First-principles data

Calculations on cadmium germanium nitride [P3m1] with SevenNet-l3i5 (machine-learned potential) yield a compression modulus of 123 GPa. Calculations on K4ZnP2 [R-3m] with DFT-PBEsol (remark: without LO-TO splitting) yield an ω_max(Γ) of 414 1/cm. Experimentally, K4ZnP2 (R-3m) has a highest zone-centre phonon of 415 cm⁻¹ (powder, far-infrared absorption). Calculations on Y₅Si₃C [P6₃/mcm] ([11̄00] axis strained by +3.6%, remaining dimensions unchanged) with DFT-PBE yield a strain energy of 12.74 meV atom⁻¹ and an axial stress under uniaxial loading (tensile positive) of 5.006 GPa. With DFT-PBEsol, we obtain for LaCrGe₃ [P6₃/mmc] ((0001) biaxial strain, ε = -1%) a total magnetic moment per atom of 0.2 μ_B/atom. In the lab, unstrained LaCrGe3 (hexagonal, P63/mmc) shows a saturation moment per atom of 0.25 μB. With DFT-r2SCAN, we obtain for Cd2TiSnO6 [R3] (-0.8% biaxial strain in the (0001) plane) a lattice strain Δd/d0 of the (0001) planes of 0.836 %. With DFT-PBEsol, we obtain for B2 MgAg [Pm3̄m] (+1.5% biaxial (111) strain at constant perpendicular cell length) a softest optical mode frequency at q = 0 (negative if unstable) of 193.1 1/cm. With HSE06@PBE, we obtain for a sheet of BiSb3Se3Te3 (+3% uniaxial strain in its plane, at right angles to a shortest lattice vector, other dimensions held) a theoretical direct gap Eg,dir of 1.343 eV. With DFT-PBE, we obtain for CdSc₂Te₄ [I4̄] a volume per atom of 38 Å³ per atom. Calculations on Sr₂ScNbO₆ [I4/m] (uniaxially strained by +3% along [100]) with DFT (LDA) yield a theoretical direct gap Eg,dir of 2.886 eV. Calculations on WTiSSe3 [P3m1] with PBE+D3(BJ) yield a length of lattice vector a of 3.314 angstrom, a lattice parameter c of 12.45 angstrom, a ρ_calc of 7.024 g/cm3, a mean nearest-neighbor separation of 2.499 angstrom, a minimum distance from W to its nearest neighbors of 2.431 angstrom and a longest W–X distance (X = first-shell neighbor) of 2.552 angstrom. With DFT (LDA), we obtain for Ag3Cu2NiSn2 [R3m] a volume per atom of 16 Å³ per atom. With DFT-PBEsol, we obtain for HfTi₂Nb₂N₅ [R3m] (remark: doubtful) an average DOS within approximately ±0.2 eV of the Fermi level of 0.384 states/eV per atom. Calculations on TaWMoP₃ [P3m1] with DFT-PBE (remark: doubtful: it includes the strain energy of another functional's geometry) yield a formation energy of -0.7 eV per atom. With DFT-r2SCAN, we obtain for ordered Mg₀.₂Cd₀.₈O [R3̄m] a volume per atom of 12 Å³ per atom. Calculations on a two-dimensional structure of VSnS₄ (biaxial strain ε∥ = +1.5%) with DFT-PBEsol yield a mean nearest-neighbor separation of 2.404 angstrom, a vertical height h between the lowest and highest atoms of 2.816 angstrom, a minimum distance from S to its nearest neighbors of 2.361 angstrom and a longest S–X distance (X = first-shell neighbor) of 2.602 angstrom. Calculations on manganese aluminum [Pm3̄m] with DFT-PBE (remark: without LO-TO splitting) yield an ω_max(Γ) of 334 1/cm.